{"compound": "zinc-blende SiGe", "space_group": "F-43m", "system": "+0.5% biaxial strain in the (001) plane", "method": "BLYP", "volume [Å³/atom]": 23.2}
{"compound": "rhombohedral BAlN2", "space_group": "#166", "method": "GLLB-SC", "theoretical band gap [eV]": 4.70}
{"compound": "cubic molybdenum", "space_group": "#229", "method": "GGA-PBEsol", "phonon-limited resistivity at 300 K [μΩ cm]": 5.3, "experiment": "resistivity = 5.2 μΩ cm (bcc, 273 K)"}
{"compound": "antifluorite lithium telluride", "system": "+2.4% [111] uniaxial strain, lateral dimensions fixed", "method": "GGA-PBEsol", "hole mass (harmonic mean over directions) [m_e]": 0.458, "energy relative to the unstrained cell [meV/atom]": 2.182, "uniaxial stress, positive in tension [GPa]": 1.272}
{"compound": "rock-salt rubidium bromide", "method": "GGA-PBEsol", "bulk modulus [GPa]": 14, "experiment": "bulk modulus = 13 GPa (rocksalt, 293 K)"}
{"compound": "cubic TaWMoRu", "space_group": "#216", "method": "r²SCAN", "remark": "without LO-TO splitting", "top optical phonon [cm-1]": 241}
{"compound": "TiP-type ZrAs", "space_group": "P63/mmc", "system": "+2% biaxial strain in the (0001) plane, other dimensions held", "method": "GGA-PBEsol", "phonon-limited resistivity at 300 K [μΩ cm]": 35.9, "experiment": "unstrained ZrAs (P63/mmc): resistivity = 393 μΩ cm (powder, 300 K, four-lead)"}
{"compound": "cubic RuGa", "space_group": "#221", "system": "at the lattice parameters of RuSi", "method": "GGA-PBE", "remark": "without LO-TO splitting", "top optical phonon [cm-1]": 259}
{"compound": "tetragonal WNbSi4", "space_group": "#123", "method": "GGA-PBEsol", "density of states within about 0.2 eV of the Fermi level [states/eV per atom]": 0.238, "shear modulus (Hill average) [GPa]": 169.9, "Young's modulus (Hill average) [GPa]": 400.4, "elastic constant C11 [GPa]": 340.7, "elastic constant C12 [GPa]": 147.4, "elastic constant C13 [GPa]": 105.0}
{"compound": "tetragonal ordered Hf0.5Ti0.5C", "space_group": "#141", "method": "GGA-PBEsol", "energy of formation [eV/atom]": -0.91}
{"compound": "trigonal Ag2CuTi", "space_group": "#156", "method": "GGA-PBEsol", "volume [Å³/atom]": 15.4}
{"compound": "WCo2Al", "space_group": "P4/mmm", "method": "r²SCAN", "bulk modulus [GPa]": 250}
{"compound": "cubic ordered Mg0.75Zn0.25O", "space_group": "#221", "method": "GGA-PBE", "remark": "doubtful", "hole mass (harmonic mean over directions) [m_e]": 0.973}
{"compound": "tetragonal SnGeSi4", "space_group": "#119", "method": "PET-OMAD-S (machine-learned potential)", "bulk modulus [GPa]": 74}
{"compound": "tetragonal WRuN", "space_group": "#129", "method": "GGA-PBEsol", "density of states within about 0.2 eV of the Fermi level [states/eV per atom]": 0.685, "Drude plasma energy (mean over directions) [eV]": 5.950, "Drude plasma energy (in the basal plane) [eV]": 6.796, "Drude plasma energy (along c) [eV]": 3.719, "resistivity times mean free path, ρλ (mean over directions) [10⁻¹⁶ Ω m²]": 7.336, "resistivity times mean free path, ρλ (in the basal plane) [10⁻¹⁶ Ω m²]": 5.740}
{"compound": "orthorhombic titanium trialuminide", "space_group": "#65", "system": "at the lattice parameters of CuAl3", "method": "r²SCAN", "density of states within about 0.2 eV of the Fermi level [states/eV per atom]": 0.465, "mean Fermi velocity [10⁵ m/s]": 5.145, "Drude plasma energy (mean over directions) [eV]": 5.686, "resistivity times mean free path, ρλ (mean over directions) [10⁻¹⁶ Ω m²]": 10.74}